crystal; symmetry; system; functional; remark; result; experiment
orthorhombic K2CoGe2O6; C222_1; -; r2SCAN; -; magnetic moment 0.27 μB/atom; -
orthorhombic La4Os4Fe2O19; I222; -; PBE+U; -; "lattice constant a 8.983 Å; lattice constant b 9.051 Å; lattice constant c 9.211 Å"; -
half-Heusler ZrNiGe; F-43m; -; PBE; -; elastic constant C44 79.69 GPa; -
orthorhombic HgTe2I; Pmma; -; PW91; doubtful: it includes the strain energy of another functional's geometry; formation energy -0.09 eV/atom; -
Co4NiSi10; Immm; -; PBEsol; -; formation energy -0.58 eV/atom; -
Ru3Se4; -; two-dimensional crystal, fixed Mo3Se4 cell; PW91; -; calculated band gap 0.00 eV; -
tetragonal KLaTi2O6; P4/mmm; +3% biaxial strain in (100), no Poisson relaxation; LDA; doubtful; electron effective mass 0.61 m_e; -
monoclinic ZrVS2Se2; Pm; +1% [001] uniaxial strain; LDA; -; "density of states within about 0.2 eV of the Fermi level 0.608 states/eV per atom; spin polarisation near the Fermi level 47.64 %; largest spin moment on one atom 0.800 μB"; -
tetragonal Bi2Te; P4/nmm; at 0.5 gigapascals; PBE+D3(BJ); -; change in volume -1.129 %; -
orthorhombic Ca2Si; -; +5.4% shear, axes [100] and [010]; PBE+D3(BJ); -; "energy relative to the unstrained cell 8.851 meV/atom; shear stress 1.946 GPa"; -
IrFeCTe; Pmn21; -; revPBE; doubtful: it includes the strain energy of another functional's geometry; formation energy 0.51 eV/atom; -
rhombohedral MgZnO2; R3m; -1% (10-10) biaxial strain; rigid-ion Morse (force field); -; volume 11.8 Å³/atom; -
rhombohedral Al4Zr2C5; R-3m; -1.5% (0001) biaxial strain; r2SCAN; -; volume 11.7 Å³/atom; unstrained Al4Zr2C5 (R3m): volume = 11.86 Å³/atom (diffraction)
orthorhombic VTi3Si8; Amm2; fixed HfTi3Si8 cell; r2SCAN; -; "mean distance to the nearest neighbour 2.509 Å; mean distance from the V site to its 10 nearest neighbours 2.671 Å"; -
phenacite-type Ge3N4; -; -; HSE06@PBE; -; calculated smallest direct gap 3.600 eV; -
trigonal Al3P2As; P3m1; -; LDA; -; "lowest optical phonon at the zone centre (negative if imaginary) 75.96 cm⁻¹; mean electronic relative permittivity 8.671"; -
Cr4Ir7Si6; Im-3m; -; PBE; -; volume 14.4 Å³/atom; -
rhombohedral In2TeS; R-3m; -; PET-OMat-S (machine-learned potential); -; volume 26.9 Å³/atom; -
W2MoS3Se3; -; two-dimensional crystal, +3% equibiaxial in-plane strain; PBE0@PBE; doubtful; ionization potential 5.84 eV; -
hexagonal Zr10Al3P3; P-62m; -; PBE; -; volume 19.5 Å³/atom; -
GdCo8Zn3; R3m; -; PBE+U; -; "lattice constant a 4.805 Å; lattice constant c 24.13 Å"; -
rhombohedral Hf2ZrTiN4; R3m; +1% [11-20] uniaxial strain; PBEsol; -; "lattice constant c 30.63 Å; density 10.39 g/cm³; mean distance to the nearest neighbour 2.201 Å; shortest distance from Zr to its first shell of neighbours 2.247 Å; longest distance from Zr to its first shell of neighbours 2.286 Å; mean transverse strain -0.271 %"; -
Ca2TiRuO6; I4/m; -; PBEsol; doubtful: the cells may be in different spin or electronic states, so their differences needn't come from the stated change; density of states within about 0.2 eV of the Fermi level 0.634 states/eV per atom; -
trigonal MoReS2Te2; P3m1; -; PBE+D3(BJ); -; formation energy -0.34 eV/atom; -